WO2 (P63/mmc) | r²SCAN+rVV10 | ρ_calc: 10.54 g/cm3 | average nearest-neighbor distance: 2.033 Å | a-axis lattice constant: 2.810 Å | c: 9.938 Å | mean O-site bond distance (CN = 3): 2.033 Å; vs observed: WO2 (P21/c): density 11 g/cm³
Fe8Co5Ni3 (P2/m), -0.8% biaxial strain in the (001) plane | PBE | electronic density of states near the Fermi level (within about 0.4 eV): 0.976 states/eV per atom | DOS spin polarization near EF: -67.11 % | largest atomic spin magnetic moment: 2.738 μB | ΔE vs. the undeformed cell: 1.309 meV per atom | average in-plane stress (tensile positive): -1.887 GPa
Rb₂Ge₂Cl₃I₃ (No. 47) | PET-OMat-S (machine-learned potential) | lowest zone-center optical phonon frequency (negative if imaginary): -167.7 cm^-1
tetragonal Ru₂Si₃, [001] axis strained uniaxially by -4.5% | HSE06@PBE | calculated lowest direct bandgap: 0.607 eV; vs observed: unstrained Ru2Si3 (high-temperature, P-4c2): band gap 0.44 eV (thermal gap)
NbN (No. 225) | rSCAN | average volume per atom: 10.6 A^3/atom; vs observed: volume 10.52 Å³/atom (diffraction)
La₂PdCuSi₄ (No. 38) | PBEsol | ρ_calc: 6.183 g/cm3 | average nearest-neighbor distance: 2.596 Å | a-axis lattice constant: 6.498 Å | lattice parameter b: 4.008 Å | c: 11.55 Å | mean Cu-site bond distance (CN = 6): 2.446 Å
SiO₂ (No. 33), +1.6% [001] uniaxial strain, lateral dimensions fixed | optB88-vdW | ΔE vs. the undeformed cell: 0.780 meV per atom | uniaxial tensile stress (negative in compression): 1.181 GPa
W₄Cr₂CN (No. 164) | TPSS (remark: doubtful) | electronic density of states near the Fermi level (within about 0.2 eV): 0.701 states/eV per atom
Mo2V2S7Se (Pm), -3% uniaxial strain along [001], other dimensions held | r²SCAN+rVV10 | electronic density of states near the Fermi level (within about 0.4 eV): 0.190 states/eV per atom | DOS spin polarization near EF: -43.12 % | largest atomic spin magnetic moment: 0.923 μB
AuIn₂Sn₂Sb (No. 160), under biaxial strain of +2.4% in the (0001) plane | r²SCAN | electronic density of states near the Fermi level (within about 0.2 eV): 0.435 states/eV per atom | average in-plane stress (tensile positive): 1.256 GPa
PbZnTe₂ (No. 156) | optB86b-vdW | calculated band gap: 0.40 eV
TiSiO₄ (No. 3) | MACE-MPA-0+D3(BJ) (machine-learned potential) | lowest zone-center optical phonon frequency (negative if imaginary): 45.43 cm^-1
Cu3Au-type HfIr₃ | revPBE | average volume per atom: 15.8 A^3/atom; vs observed: volume 15.13 Å³/atom (diffraction)
ordered CdS₀.₈Se₀.₂ (No. 160), under biaxial strain of -1.6% in the (101̄0) plane | PBEsol | average volume per atom: 25.1 A^3/atom
CSi₇ (No. 6) | PBE | mean C-site bond distance (CN = 4): 2.025 Å
InAlO₃ (No. 194) | PBEsol | static dielectric constant κ: 10.3